DFT results

## orthorhombic tellurium (Te) (Cmmm), (100) slab, 9.0 Å film
DFT (PBEsol) results
remark: doubtful
work function: 4.73 eV
experiment: Te (A8, P3121): work function = 4.76 eV (photoelectric)

## orthorhombic silver sesquioxide (Ag2O3) (Fdd2), neutral silver vacancy (VAg), 30-atom cell
r2SCAN+D3(BJ) results
calculated widest gap near the Fermi level: 0.225 eV
calculated gap between filled and empty levels: 0.225 eV

## monoclinic TiMo3Ge8 (Pm)
r2SCAN meta-GGA results
density of states within about 0.4 eV of the Fermi level: 0.341 states/eV per atom

## Co (Fd-3m)
DFT (PBEsol) results
volume: 11.0 Å³ per atom
experiment: Co (Fm-3m): volume = 11.13 Å³/atom (291 K, diffraction)

## orthorhombic Ta3Ge2Si4 (C222)
rSCAN results
remark: doubtful: it includes the strain energy of another functional's geometry
formation energy: -0.35 eV per atom

## zincblende gallium mononitride(110) slab, 11.1 Å film
HSE06@PBE results
calculated band gap: 2.81 eV
experiment: bulk GaN (zincblende, F-43m): band gap = 3.3 eV (extrapolated to 0 K)

## face-centered cubic palladium(001) slab, 9.8 Å film
r2SCAN meta-GGA results
mean distance to the nearest neighbour: 2.747 Å
distance between the film's outermost nuclei: 7.745 Å
shortest distance between two atoms: 2.745 Å

## trigonal Li2MgAg3 (P-3m1)
DFT (PBE) results
volume: 17.0 Å³ per atom

## monoclinic Sn2Si3Ge (Cm)
HSE06 hybrid DFT results
calculated band gap: 0.59 eV

## tetragonal LaRu2P2 (I4/mmm)
DFT (PBE) results
density of states within about 0.2 eV of the Fermi level: 0.460 states/eV per atom

## triclinic In8O11N (P1), far pair
r2SCANh+D4 results
remark: doubtful: the cells may differ in a second way, such as a distortion that only some of them made, so their differences needn't come from the stated change
calculated widest gap near the Fermi level: 1.649 eV
calculated gap between filled and empty levels: 1.649 eV

## orthorhombic CsKAg2TiTe4 (Pma2)
r2SCAN meta-GGA results
mean electron effective mass: 1.05 electron masses

## tetragonal La2Ag4MgIn (P4/mmm)
r2SCAN meta-GGA results
density of states within about 0.4 eV of the Fermi level: 0.585 states/eV per atom
energy of mixing from LaAg2In and LaAg2Mg in the Fm-3m structure: 4.560 meV/atom

## orthorhombic barium monosilicide (BaSi) (Cmcm), (100) slab, 9.9 Å film
DFT (PBE) results
work function: 2.56 eV

## Bi2Sb2As2Se2Te7, sheet
DFT (PBE) results
remark: doubtful
electron affinity: 4.63 eV

## CaH4CdO4, ultrathin sheet
DFT (PBE) results
lattice constant a: 3.605 Å
lattice constant b: 6.194 Å
height between the outermost atoms: 4.188 Å

## Lu2Si2O7 (C2/m), (110) surface, 15.9 Å film
DFT (PBEsol) results
electron affinity: 2.56 eV

## trigonal Pb2MgSeTe2 (P3m1), indium on the lead site (InPb) (next to 6 Te), 1 in 8
MACE-MPA-0 (machine-learned potential) results
substitution energy: 0.26 eV

## monoclinic Ga2PAs(001) slab (C2/m), 13.4 Å film
DFT-LDA results
work function: 4.63 eV

## HfSTe (P3m1), sheet, 2 layers
PBE+D3(BJ) results
density of states within about 0.2 eV of the Fermi level: 0.221 states/eV per atom

## trigonal In2PSb(11-20) slab (P3m1), 17.8 Å film
DFT (PBE) results
mean distance to the nearest neighbour: 2.644 Å
distance between the film's outermost nuclei: 16.66 Å
shortest distance between two atoms: 2.527 Å

## SnSi4Ge5 (Cm), Al substituting for Si (site 3 of 4), 1 in 12
DFT-LDA results
lattice constant a: 13.20 Å
lattice constant b: 3.959 Å
lattice constant c: 9.746 Å
mean distance from the doped site to its 4 nearest neighbours: 2.437 Å
change in volume per atom: 0.662 %

## tetragonal CuCoAl2 (P4/mmm), neutral cobalt on the aluminum site (CoAl), 32-atom cell
DFT-LDA results
mean outward shift of the defect site's first shell of neighbours: -0.024 Å
largest shift of a host atom: 0.079 Å

## TiSiC2 (P3m1), (11-20) surface, 9.7 Å film
RPBE results
electron affinity: 3.14 eV

## α-ditantalum carbide(10-10) slab, 10.7 Å film
r2SCAN meta-GGA results
surface energy: 3.89 J/m²

## rhombohedral gallium monosulfide (GaS) (R3m), ultrathin sheet, 4 layers
PBE+D4 results
remark: doubtful
electron affinity: 3.95 eV

## tetragonal lutetium orthotantalate (LuTaO4) (I41/amd)
DFT (PBEsol) results
formation energy: -3.16 eV per atom

## tetragonal Nb5CN4(001) slab (I4/m), 4.4 Å film
DFT (PBE) results
calculated band gap: 0.00 eV

## rhombohedral tetraaluminium tricarbide(11-20) slab, 8.3 Å film
r2SCAN+D3(BJ) results
calculated band gap: 1.22 eV
experiment: bulk Al4C3 (R-3m): band gap = 3.0 eV (approximate value)

## FeSb3 (Im-3), Bi substituting for Sb, 1 in 24
DFT (PBEsol) results
lattice constant a: 9.059 Å
mean distance from the doped site to its 2 nearest neighbours: 2.574 Å
change in volume per atom: 0.557 %

## hexagonal ZrWN2(11-20) slab (P-6m2), 3.6 Å film
DFT (PBE) results
work function: 3.13 eV

## orthorhombic lithium metagermanate (Li2GeO3) (Cmc21), (100) slab, 9.7 Å film
DFT (PBE) results
electron affinity: 2.57 eV